Simulation summary

AgInAsCl (I212121), -1% biaxial strain in the (001) plane
functional: PBE
atomic volume: 29.5 Å³/atom

vanadium platinum selenide VPtSe4 (P2/m, no. 10)
functional: PBE+D3(BJ)
atomic volume: 20.0 Å³/atom

trigonal CaMg$_{2}$AsBi (P3m1)
functional: PBEsol
atomic volume: 26.1 Å³/atom

hexagonal ordered MnSe$_{0.5}$Te$_{0.5}$ (P$\bar{6}$m2)
functional: PET-OMat-S (machine-learned potential)
atomic volume: 21.2 Å³/atom

orthorhombic ordered Zr$_{0.75}$Ti$_{0.25}$N (Pmmm)
functional: PBE
atomic volume: 11.6 Å³/atom

orthorhombic PHF$_{2}$ (P2$_{1}$2$_{1}$2$_{1}$), -2.25% biaxial strain in the (001) plane
functional: r2SCAN+D3(BJ)
atomic volume: 11.7 Å³/atom

monoclinic ordered Sc$_{0.6}$Al$_{0.4}$N (C2/m)
functional: r2SCAN
atomic volume: 10.3 Å³/atom

LuAgSeTe (R3m)
functional: PET-OMat-S+D3(BJ) (machine-learned potential)
atomic volume: 24.8 Å³/atom

Cd2Zn3S3Se2 (R3m), +3% uniaxial strain along [0001]
functional: Stillinger-Weber (force field)
atomic volume: 23.3 Å³/atom

spinel LiTi2O4 (Fd-3m), +0.75% biaxial strain in the (001) plane
functional: GFN1-xTB (tight binding)
atomic volume: 8.1 Å³/atom
experiment: unstrained LiTi2O4 (Fd-3m): volume = 10.55 Å³/atom (diffraction)

trigonal Al$_{3}$B$_{3}$N$_{5}$As (P3m1)
functional: rev-vdW-DF2
atomic volume: 9.8 Å³/atom

monoclinic Ag$_{8}$Cu$_{3}$Cr$_{2}$O$_{10}$ (Cm)
functional: PBE+U
atomic volume: 14.8 Å³/atom